Crystal, Space group, Case, Theory, Remark, Result, experiment
YFeOSe2, C2/m, -, DFT-r2SCAN, -, electronic density of states near the Fermi level (within about 0.4 eV) 0.353 states/eV per atom; spin polarization near the Fermi level -21.69 %; max. atomic spin moment ms 3.408 μ_B, -
ordered Ga0.25Al0.75N, P-43m, P = 20 GPa, DFT-r2SCAN, without LO-TO splitting, highest Γ-point phonon frequency 797 1/cm, -
PtCl3I, C2/m, -, PET-MAD-S 1.6+D3(BJ) (machine-learned potential), doubtful; without LO-TO splitting, highest Γ-point phonon frequency 329 1/cm, -
W2Mo2Ru3Pt, Cmm2, -, DFT-HSE06, -, electronic density of states near the Fermi level (within about 0.2 eV) 0.729 states/eV per atom, -
Sn3S3Se2Te, R3, -, DFT (LDA), doubtful: the gap is so narrow that the bands may be inverted, harmonic average of the effective mass of holes over crystal directions 0.546 m_0, -
KSc2NbO6, C2/m, -, DFT-r2SCAN, -, theoretical density 4.204 g/cm^3; average nearest-neighbor distance 2.034 Å; length of lattice vector a 12.12 Å; b-axis length 5.358 Å; unit-cell parameter c 8.103 Å; β angle of the conventional unit cell 107.3 degrees, -
ordered In0.375Ga0.625P0.25As0.75, R3m, P = 1 GPa, DFT-r2SCAN, -, volume 23.9 A^3/atom, -
Ag3SnF7, Cm, -, DFT-r2SCAN, without LO-TO splitting, highest Γ-point phonon frequency 529 1/cm, -
FeNi3Al4, P4/mmm, "(100) biaxial strain, ε = -1.2%", EAM (force field), -, "strain energy 0.307 meV atom⁻¹; average in-plane normal stress (+ tensile, − compressive) -0.037 GPa", -
ordered Cd0.8Zn0.2S0.8Se0.2, R3m, -, DFT-r2SCAN, without LO-TO splitting, highest Γ-point phonon frequency 320 1/cm, -
Ni3Zn3Si, R-3m, -, rev-vdW-DF2, -, formation energy per atom -0.24 eV per atom, -
rhombohedral KNbO3, R3m, "(10-10) biaxial strain, ε = +0.5%", DFT-PBEsol, -, "strain energy 0.229 meV atom⁻¹; average in-plane normal stress (+ tensile, − compressive) 0.920 GPa", -
B3AlN3As, Pm, -, MACE-MPA-0 (machine-learned potential), doubtful: it relaxed to a cell whose proportions differ from the given one's by over 8%, formation energy per atom -0.59 eV per atom, -
Cu3TaS3Te, R3m, -, DFT-HSE06, -, length of lattice vector a 8.199 Å; unit-cell parameter c 9.458 Å; theoretical density 5.386 g/cm^3; average nearest-neighbor distance 2.357 Å; shortest Cu–neighbor distance in the first coordination shell 2.350 Å; maximum first-shell bond length around copper 2.864 Å, -
pyrite-type SiO2, -, -, PBE0, -, volume 7.2 A^3/atom, SiO2 (P3121): volume 12.58 Å³/atom (diffraction)
BaHgF4, P4/mmm, -, r2SCAN+D3(BJ), -, lowest photon energy hν with α ≥ 10 μm⁻¹ 4.371 eV; reflectance (589 nm) 6.690 %; refractive index n (λ = 589 nm) 1.698; 589 nm extinction coefficient 0.000; refractive index n (λ = 193 nm) 1.741; 193 nm extinction coefficient 0.438, -